Calculated properties

compound & symmetry & case & theory & remark & theoretical optical gap [eV] & expt. \\
\hline
Sr2CuO2Br2 & I4/mmm & on the r2SCAN+U+rVV10 structure & r2SCAN+U+rVV10 with independent particles and G0W0's gap, where absorption reaches 1 per μm & by direct transitions alone, 0.57 eV above the indirect gap & 2.64 & - \\
Cs2HgSn3S8 & P2_12_12_1 & at the r2SCAN+rVV10 geometry & r2SCAN+rVV10 with independent particles and HSE06's gap, where absorption reaches 1 per μm & - & 2.65 & band gap = 2.72 eV (orthorhombic) \\
CoP2 & P2_1/c & structure relaxed at the r²SCAN level & r2SCAN with independent particles and HSE06's gap, where absorption reaches 1 per μm & - & 1.19 & band gap = 0.34 eV (powder, temperature dependence of resistivity) \\
CsYCdSe3 & Cmcm & on the r2SCAN+rVV10 structure & G0W0 and the Wannier-Mott model, for the lowest exciton, which may be dark or indirect & with the binding by the Wannier–Mott model & 3.63 & optical gap = 2.54 eV (for light along the 11.1 Å axis, at an unstated temperature, by optical absorption, on a single crystal) \\
Cs2Hg3I8 & Cm & at the r2SCAN+rVV10 geometry & r2SCAN+rVV10 with independent particles and HSE06's gap, where absorption reaches 1 per μm & - & 2.66 & - \\
Ga2Sn2S5 & Pna2_1 & structure relaxed at the r²SCAN level & r2SCAN with independent particles and HSE06's gap, where absorption reaches 1 per μm & by direct transitions alone, 0.09 eV above the indirect gap & 2.42 & Ga2Sn2S5 (orthorhombic): band gap = 2.02 eV \\
orthorhombic Ba2SiO4 & Pnma & on the r2SCAN structure & r2SCAN with independent particles and HSE06's gap, where absorption reaches 1 per μm & - & 6.69 & - \\
Rb(H2SeO3)(HSeO3) & P212121 & on the r2SCAN structure & G0W0 and the Bethe-Salpeter equation, for the lowest exciton, which may be dark or indirect & - & 5.38 & optical gap = 4.84 eV (single crystal, 293 K, optical absorption edge) \\
ε-TeI4 & - & at the r2SCAN+rVV10 geometry & G0W0 and the Bethe-Salpeter equation, for the lowest exciton, which may be dark or indirect & - & 2.37 & - \\
Ag2CrO4 & Pnma & on the r2SCAN structure & G0W0 and the Bethe-Salpeter equation, for the lowest exciton, which may be dark or indirect & estimated for the indirect exciton, with the direct one at 1.82 eV & 1.75 & band gap = 1.75 eV (powder) \\
α-BiB3O6 & - & structure relaxed at the r²SCAN level & r2SCAN with independent particles and HSE06's gap, where absorption reaches 1 per μm & by direct transitions alone, 0.57 eV above the indirect gap & 5.85 & band gap = 4.55 eV (single crystal) \\
Gd2CuO4 & I4/mmm & r2SCAN+U relaxed structure & r2SCAN+U with independent particles and HSE06's gap, where absorption reaches 1 per μm & by direct transitions alone, 0.98 eV above the indirect gap & 3.47 & optical gap = 1.36 eV \\
K4Nb2S11 & Pca2_1 & at the r2SCAN+rVV10 geometry & G0W0 and the Bethe-Salpeter equation, for the lowest exciton, which may be dark or indirect & - & 2.08 & - \\
Cs2ZnGe3Te8 & P212121 & on the r2SCAN+rVV10 structure & r2SCAN+rVV10 with independent particles and HSE06's gap, where absorption reaches 1 per μm & - & 1.33 & band gap = 1.07 eV (orthorhombic) \\
Bi12TiO20 & I23 & on the r2SCAN structure & G0W0 and the Bethe-Salpeter equation, for the lowest exciton, which may be dark or indirect & estimated for the indirect exciton, with the direct one at 3.82 eV & 3.41 & optical gap = 2.9 eV (sillenite, approximate absorption edge) \\
CsCl-type CsI & - & at the r2SCAN+rVV10 geometry & G0W0 and the Bethe-Salpeter equation, for the lowest exciton, which may be dark or indirect & estimated for the indirect exciton, with the direct one at 5.87 eV & 5.78 & band gap = 6.4 eV \\